Formula & Symmetry & expt. & Theory & Result \\
\hline
VS₂I₂ & P1̄, No. 2 & - & hybrid DFT (HSE06) & theoretical least direct gap 1.97 eV \\
BiAl(BO₃)₂ & C2, No. 5 & - & hybrid DFT (HSE06) & theoretical least direct gap 6.01 eV; theoretical band gap with spin-orbit coupling 5.17 eV \\
Bi2W3O10(TeO3)2 & C2/c & - & DFT (r2SCAN) & theoretical least direct gap 3.38 eV \\
ordered Mg₀.₅Cd₂.₅PCl₃ & P3̄m1, No. 164 & - & hybrid DFT (HSE06) & theoretical least direct gap 3.37 eV \\
Sr₂PdO₃ & Immm, No. 71 & - & hybrid DFT (HSE06) & theoretical least direct gap 2.29 eV; theoretical band gap with spin-orbit coupling 2.04 eV \\
ordered CdTe₀.₂₅S₀.₇₅ & I4̄2m, No. 121 & - & hybrid DFT (HSE06) & theoretical least direct gap 1.82 eV; theoretical band gap with spin-orbit coupling 1.70 eV \\
CaNb₃O₆ & Immm, No. 71 & - & hybrid DFT (HSE06) & theoretical least direct gap 0.49 eV \\
wurtzite-kesterite Cu₂ZnSnS₄ & - & - & hybrid DFT (HSE06) & theoretical least direct gap 1.37 eV; theoretical band gap with spin-orbit coupling 1.36 eV \\
Gd₂HfS₅ & Pnma, No. 62 & - & hybrid DFT (HSE06) & theoretical least direct gap 1.96 eV \\
ilmenite-type MgGeO₃ & R3̄, No. 148 & MgGeO3 (Pbca): optical gap 5.68 eV (polycrystal, 295 K, diffuse reflectance) & hybrid DFT (HSE06) & theoretical least direct gap 6.04 eV \\
wurtzite-derived Zn₃WN₄ & - & band gap 4.0 eV (powder, diffuse reflectance) & hybrid DFT (HSE06) & theoretical least direct gap 4.06 eV; theoretical band gap with spin-orbit coupling 3.83 eV \\
Zn2Sb2O7 & C2/c & - & hybrid DFT (HSE06) & theoretical least direct gap 3.54 eV; theoretical band gap with spin-orbit coupling 3.42 eV \\
TiSn₂O₆ & P4₂/mnm, No. 136 & - & hybrid DFT (HSE06) & theoretical least direct gap 3.56 eV \\
AgCd₂AlSe₄ & I4̄2m, No. 121 & - & DFT (r2SCAN) & theoretical least direct gap 1.30 eV \\
TiO₂ & P3₂21, No. 154 & TiO2 (anatase, I41/amd): smallest direct gap 3.98 eV (experiment quoted from earlier work) & hybrid DFT (HSE06) & theoretical least direct gap 5.24 eV \\
LiZnCl₃ & Cmc2₁, No. 36 & - & hybrid DFT (HSE06) & theoretical least direct gap 5.88 eV \\
ScCrO₃ & R3c, No. 161 & - & hybrid DFT (HSE06) & theoretical least direct gap 4.62 eV \\
ordered Mg₀.₅Cd₀.₅O & R3̄m, No. 166 & - & r²SCANh & theoretical least direct gap 3.37 eV; density 6.32 g/cm³; energy above competing phases 61 meV/atom \\
Ag₂MgSiTe₄ & I4̄2m, No. 121 & - & hybrid DFT (HSE06) & theoretical least direct gap 1.43 eV; theoretical band gap with spin-orbit coupling 1.21 eV; density 5.15 g/cm³; energy above competing phases 7 meV/atom \\
kesterite AgCuZnSnSe₄ & - & AgCuZnSnSe4 (alloy, I-4): band gap 1.12 eV (film) & hybrid DFT (HSE06) & theoretical least direct gap 0.77 eV; theoretical band gap with spin-orbit coupling 0.69 eV \\
K3Tl(TeO3)2 & P-3 & - & hybrid DFT (HSE06) & theoretical least direct gap 4.27 eV; theoretical band gap with spin-orbit coupling 3.61 eV; density 4.40 g/cm³; energy above competing phases 24 meV/atom \\
La₂ZrO₅ & Pnma, No. 62 & - & hybrid DFT (HSE06) & theoretical least direct gap 5.26 eV; theoretical band gap with spin-orbit coupling 5.25 eV; density 5.99 g/cm³; energy above competing phases 21 meV/atom \\
CaLaMnFeO6 & Pc & - & r²SCAN+U & theoretical least direct gap 2.33 eV \\
Tl₂Cu₂SnTe₄ & Fmm2, No. 42 & - & hybrid DFT (HSE06) & theoretical least direct gap 0.94 eV; theoretical band gap with spin-orbit coupling 0.61 eV \\